First-principles data

HSE06 predicts that TiMoGeSi₃ [No. 5] has a calculated Eg of 0.0 eV.

r2SCAN predicts that ordered RuTa₀.₅Nb₀.₅N₂ [No. 156] (on the lattice of Ti2TaNbN4) has a calculated Eg of 0.0 eV.

HSE06 gives ordered Hf₀.₅Zr₀.₅O₂ [No. 59] a calculated Eg of 5.9 eV.

HSE06 predicts that Ni₂GeO₄ [No. 227] (at 16 GPa) has a calculated Eg of 4.1 eV.

GW (G0W0@PBE) gives CClN [No. 59] (at 1.5 GPa) a calculated Eg of 8.9 eV.

GW (G0W0@HSE06) gives NbRhSn [No. 216] (+1.5% uniaxial strain along [111], other dimensions held) a calculated Eg of 1.0 eV.

HSE06 gives Mo2PtRh [I4/mmm] a calculated Eg of 0.0 eV.

HSE06 gives LaCuAuAg [No. 160] a calculated Eg of 0.0 eV.

HSE06 gives KIrS₂ [No. 160] (+1.5% uniaxial strain along [0001]) a calculated Eg of 2.3 eV.

GW (G0W0@PBEsol) predicts that ordered In₀.₂Al₀.₈Sb [No. 82] has a calculated Eg of 1.5 eV.

HSE06 gives ordered In₀.₂₅Ga₀.₂₅Al₀.₅N [No. 38] a calculated Eg of 2.9 eV.

rev-vdW-DF2 gives Li₇TaO₆ [No. 146] (-2.25% biaxial strain in the (11-20) plane) a calculated Eg of 4.6 eV.

revPBE0+SOC gives Cd₄Zn₃Se₇ [No. 160] a calculated Eg of 2.2 eV.

HSE06 gives TaNbCu₃Ru₃ [No. 99] (on the lattice of TaNbCu3Al3) a calculated Eg of 0.0 eV.

HSE06 predicts that CaYSn₂ [No. 38] has a calculated Eg of 0.0 eV.

WC gives CaPt5 [P6/mmm] (on the lattice of CePt5) a calculated Eg of 0.0 eV.

PBEsol predicts that TaNbSi₃As [No. 8] (on the lattice of TaNbAsP3) has a calculated Eg of 0.0 eV.

r2SCAN gives BiSF [No. 186] a calculated Eg of 2.0 eV.

HSE06 gives SrCa₂Mg₆N₆ [No. 162] a calculated Eg of 3.1 eV.

optB88-vdW predicts that Ca₃AlO₄F [No. 140] has a calculated Eg of 4.9 eV.

HSE06 gives Pb₄AsSbBr₂ [No. 10] a calculated Eg of 0.0 eV.

revPBE0 predicts that GeSiC2 [P-6m2] (+1.5% uniaxial strain along [1-100], other dimensions held) has a calculated Eg of 2.9 eV.

HSE06 predicts that Sr2PtAl [R3m] (-1% uniaxial strain along [11-20]) has a calculated Eg of 0.0 eV.

HSE06 gives Cu2CdSiS4 [Pmn21] a calculated Eg of 2.3 eV. Experimentally, it has an optical gap of 2.52 eV (at an unstated temperature, by diffuse reflectance spectroscopy).